With r2SCAN, we obtain for Rh2BaSi9 (C2/c) a volume of 17.3 Å³ per atom.

With r2SCAN+rVV10, we obtain for Th2S3 (Pnma) a volume of 23.2 Å³ per atom. In experiments on it, the volume is 23.61 Å³/atom (diffraction).

Calculations on Pt7Sb (Fm-3m) with r2SCAN yield a volume of 15.9 Å³ per atom.

Calculations on TaHf2Si2 (P4/mbm) with r2SCAN yield a volume of 17.1 Å³ per atom.

With r2SCAN, we obtain for Al4Ta11 (P2/m) a volume of 17.3 Å³ per atom.

Calculations on Mg3NF3 (Pm-3m) with r2SCAN+rVV10 yield a volume of 10.5 Å³ per atom. Experimentally, it has a volume of 10.71 Å³/atom (diffraction).

Calculations on Ni8Co2Mn (C2/m) with r2SCAN yield a volume of 10.8 Å³ per atom.

Calculations on Sc2Mg5In (Amm2) with r2SCAN yield a volume of 22.3 Å³ per atom.

With r2SCAN, we obtain for SnAu6Pd12 (R-3) a volume of 15.9 Å³ per atom.

Calculations on CaRh2Sn4 (Pnma) with r2SCAN yield a volume of 21.1 Å³ per atom.

Calculations on MgCu4In (F-43m) with r2SCAN yield a volume of 14.2 Å³ per atom.

Calculations on TiZr16Pb15O48 (P1) (spin-unpolarized) with r2SCAN yield a volume of 14.5 Å³ per atom.